Calculated properties

HfTiS4 (space group P2/m) by PET-MAD-S 1.6+D3(BJ) (machine-learned potential) => energy of formation -1.74 eV/atom
TaSiC2 (space group P6_3mc) by MACE-MPA-0 (machine-learned potential) => energy of formation 0.04 eV/atom
GaAl6As6Sb (space group R3m), -1% biaxial strain parallel to (0001) by GFN1-xTB (tight binding) => energy relative to the unstrained cell 1.792 meV/atom, mean in-plane stress, positive in tension -1.296 GPa
Na2VNbO6 (space group Fm-3m) by rSCAN (remark: doubtful) => mean electron mass 0.42 m_e
HfRuN2 (space group P3m1) by PBEsol (remark: doubtful: the cells may differ in a second way, such as a distortion that only some of them made, so their differences needn't come from the stated change) => energy of formation -0.45 eV/atom
Li2MgMn3O8 (space group R-3m) by HSEsol => net moment 0.64 μB/atom; vs lab value: Li2MgMn3O8 (P4332): net moment = 0.643 μB/atom (roughly, at 1.8 K, by magnetisation measurements, on a polycrystal)
magnesium iron hydride (space group Fm-3m) by PBEsol => lowest optical phonon at the zone centre (negative if imaginary) 222.0 cm⁻¹
Ge2SSe, 2D sheet, biaxial in-plane strain ε = +2.4% by PBEsol => electron affinity 3.54 eV
SnPb3 (space group Fm-3m), at the lattice parameters of ZnPb3 by PBE => mean distance to the nearest neighbour 3.344 Å, mean distance from the Sn site to its 8 nearest neighbours 3.344 Å
Pb2ZrSnO6 (space group Fm-3m) by r2SCAN => calculated band gap 3.03 eV
PdTe2 (space group P-3m1), -3% biaxial strain in the (0001) plane by WC => density of states within about 0.2 eV of the Fermi level 0.491 states/eV per atom
Ti4C3N (space group R-3m), -0.75% biaxial strain parallel to (0001) by AM05 => volume 9.6 Å³/atom